Computed values

1. tantalum(III) nitride (space group Pm-3m), keeping the WN lattice: optPBE-vdW computed band gap 0.00 eV [experiment: unstrained TaN (ε, hexagonal, P-62m): band gap 0 eV (a metal, no gap)]
2. VWGe2Si2 (space group P4mm): rev-vdW-DF2 computed band gap 0.00 eV
3. AgCuCo2O4 (space group P-6m2): HSE06 hybrid DFT computed band gap 2.18 eV
4. Ba2ZnO3 (space group Immm): DSH computed band gap 4.44 eV
5. BaPtN (space group P4_2/mmc): optB86b-vdW computed band gap 0.00 eV
6. CdGa (space group P-6m2): r2SCAN meta-GGA computed band gap 0.00 eV
7. CuPS (space group Pmn2_1): HSEsol computed band gap 0.00 eV
8. Cs2AgRhH6 (space group P-3m1): HSE06 hybrid DFT computed band gap 3.69 eV
9. isokite (CaMgPO4F): PBEsol0 computed band gap 8.47 eV
10. β-cristobalite silicon(IV) oxide (space group I-42d), (001)-plane biaxial strain: +1.6%, cell clamped out of plane: HSE06 hybrid DFT computed band gap 7.45 eV [experiment: unstrained SiO2 (amorphous, fused silica): band gap 9.0 eV (298 K)]
11. Zn3CdO2S2 (space group C2): DFT (PBEsol) computed band gap 0.86 eV
12. In3Al2P4Sb (space group R3m), +4.5% equibiaxial strain in (0001): DFT-LDA computed band gap 0.00 eV
13. anatase titanium(IV) oxide, uniaxial [001] strain of +1.6%, laterally clamped: LMBJ computed band gap 3.35 eV [experiment: unstrained TiO2 (anatase, I41/amd): band gap 3.2 eV (bulk)]
14. TiTaRuAl5 (space group P4/mmm): HLE17 computed band gap 0.00 eV
15. Nb2WCN2 (space group Amm2), +4.5% shear strain between [010] and [001]: r2SCAN meta-GGA computed band gap 0.00 eV
16. kesterite copper cadmium germanium selenide (space group I-4): SOGGA computed band gap 0.00 eV [experiment: Cu2CdGeSe4 (I-42m): band gap 1.29 eV (300 K)]
17. Sn5SeTe4 (space group R-3m): HSE12s (remark: doubtful: the gap is so narrow that the bands may be crossed or inverted) computed band gap 0.05 eV
18. Mg2CdP2 (space group P3m1): HSE06 hybrid DFT computed band gap 1.38 eV
19. Rh4GaAl3 (space group P4/mmm): r2SCAN meta-GGA computed band gap 0.00 eV
20. BeCd3Se2Te2 (space group Pmm2): r²SCAN+rVV10 computed band gap 1.14 eV
21. Y3TaO7 (space group Cmcm): BEEF-vdW computed band gap 3.55 eV
22. Sc2YGaN4 (space group R3m), keeping the Sc2InGaN4 lattice: HSE06 hybrid DFT computed band gap 1.44 eV
23. barium zinc oxide (space group P3_121): r2SCAN meta-GGA computed band gap 2.85 eV
24. Cu2InAlS4 (space group I-42m), keeping the Cu2GaAlS4 lattice: HSE12s computed band gap 2.35 eV
25. Cu4Zr2Se3S3 (space group Cm), -1.5% equibiaxial strain in (001): rev-vdW-DF2 computed band gap 0.35 eV
26. InBN2 (space group P-4m2), +1.5% uniaxial strain along [001]: HSE06 hybrid DFT computed band gap 1.86 eV
27. CaC2N2Se2 (space group C2/c), [010] axis strained uniaxially by +3.6%: HSE06 hybrid DFT computed band gap 4.02 eV
28. Al2AsSb (space group P-4m2), [110] axis strained uniaxially by -0.5%: r2SCAN meta-GGA computed band gap 1.04 eV
29. Sc2Ni2Zn (space group Immm): PBEsol+DMFT computed band gap 0.00 eV
30. PtNi3Al4 (space group Cmmm): HSE06 hybrid DFT computed band gap 0.00 eV
31. YCuMnGe2 (space group I-4m2), [110] axis strained uniaxially by +0.75%: DFT (PBEsol) computed band gap 0.00 eV
32. LiMgAs (space group F-43m): DD-RSH-CAM computed band gap 2.12 eV